Simulation summary

LAK gives MoWTi2S8 (P3m1, No. 156) (+3.6% [1-100]/[11-20] shear strain) a mean density of states in a window of roughly ±0.4 eV centred on EF of 0.132 states/eV per atom. PBE gives Co3RhSi4 (R3, No. 146) a volume of 12 Å³ per atom. SevenNet-l3i5+D3(BJ) (machine-learned potential) gives β-quartz SiO2 ((11-20) biaxial strain, ε = -3.6%) a volume of 13 Å³ per atom. When unstrained SiO2 (P6222) is measured, the volume is 13.23 Å³/atom (diffraction). PBEsol0 predicts that ScYB4N6 (Cm, No. 8) has a calculated energy gap of 4.0 eV. LDA predicts that In4GaP5 (Imm2) (-2.4% uniaxial strain along [001]) has a CBM effective mass of 0.06 mₑ. GW (G₀W₀@PBE) gives WMoO4 (P-6m2) (at 4 GPa) a calculated lowest direct band-gap energy E_dir of 2.059 eV. GW (G₀W₀@PBE) gives MoWSe2Te2 (P3m1, No. 156) (+6.75% [11-20]/[0001] shear strain) a calculated lowest direct band-gap energy E_dir of 1.559 eV. LDA predicts that GaInSSe (Pm, No. 6) (uniaxially strained by +1.5% along [100]) has a calculated energy gap of 0.3 eV. RPBE predicts that BaCaZr2O6 (Pm) (remark: doubtful: it includes the strain energy of another functional's geometry) has a formation energy per atom of -3.2 eV/atom. PBE predicts that InTaS2 (P-6m2, No. 187) has a formation energy per atom of -0.9 eV/atom. PBE+U predicts that Mn4In2O9 (C2/m, No. 12) has a formation energy per atom of -1.7 eV/atom. PBE gives YGaO3 (C2/m) a CBM effective mass of 0.39 mₑ.